Calculated properties

Experimentally, Nb4O5 (P42/nmc) has a volume of 11.83 Å³/atom (diffraction). According to r2SCAN, Nb4O5 (space group Cmmm) has a volume of 12.3 Å³/atom. Experimentally, ZrGa (I41/amd) has a volume of 19.20 Å³/atom (diffraction). At the r2SCAN level, ZrGa (space group I4_1/amd) shows a volume of 19.2 Å³/atom. In the lab, Cu3Au (Pm-3m) shows a volume of 13.08 Å³/atom (diffraction). At the r2SCAN level, L12 Cu3Au shows a volume of 13.0 Å³/atom. According to r2SCAN+rVV10, Ge8Te7Se (space group R3m) has a volume of 26.8 Å³/atom. At the r2SCAN level, Na3Sn (space group I4/mmm) shows a volume of 27.6 Å³/atom. At the r2SCAN level, Mg2CdO3 (space group P-3m1) shows a volume of 10.5 Å³/atom. At the r2SCAN level, Ni4SnAs3 (space group P-6m2) shows a volume of 14.8 Å³/atom. In experiments on Ti3Al (P63/mmc), the volume is 16.72 Å³/atom (300 K, diffraction). At the r2SCAN level, D019 Ti3Al shows a volume of 16.6 Å³/atom.